DFT results

## monoclinic ordered Sn₀.₂₅Si₀.₃₇₅Ge₀.₃₇₅ (space group Pm)
PET-OMAD-S (machine-learned potential) results
volume: 24 Å³ per atom

## orthorhombic lanthanum platinum silicide LaPtSi₃ (space group Fmm2)
PET-OMat-S (machine-learned potential) results
volume: 18 Å³ per atom

## rhombohedral potassium lanthanum telluride KLaTe₂ (space group R3m)
PBEsol results
volume: 38 Å³ per atom
experiment: KLaTe2 (R-3m): volume 38.36 Å³/atom (diffraction)

## cooperite (PtS)
CHGNet 0.3.0 (machine-learned potential) results
volume: 19 Å³ per atom
experiment: volume 18.36 Å³/atom (diffraction)

## monoclinic Li₂Ga₂S₃Se (space group C2)
optB88-vdW results
volume: 21 Å³ per atom

## rhombohedral Mo₂SSe₂Te (space group R3m), -2.4% (0001) biaxial strain
r²SCAN+D3(BJ) results
volume: 20 Å³ per atom

## hexagonal zinc oxide ZnO (space group P6₃mc), -0.5% (112̄0) biaxial strain
r²SCAN0 results
volume: 12 Å³ per atom

## Ti2Nb2Ru (space group I4/mmm)
r2SCAN results
volume: 16 Å³ per atom

## orthorhombic intermetallic CdLa₂ (space group Cmcm)
rev-vdW-DF2 results
volume: 33 Å³ per atom

## zinc-blende MgSe (space group F-43m), +1.2% biaxial strain in the (001) plane
r2SCAN results
volume: 26 Å³ per atom

## orthorhombic ThOF₂ (space group Pmmn)
MS0 results
volume: 13 Å³ per atom

## rhombohedral Al₃Ga₂N₄As (space group R3m)
SOGGA11 results
volume: 13 Å³ per atom